DFT results

CsLiRu<sub>2</sub>As<sub>2</sub> (#99) was studied in r2SCAN+rVV10, where its atomic volume equals 24 Å³/atom.
As measured, LuH2 (Fm-3m) has a volume of 10.62 Å³/atom (diffraction). Within r2SCAN, cubic LuH<sub>2</sub> is found to have an atomic volume of 10 Å³/atom.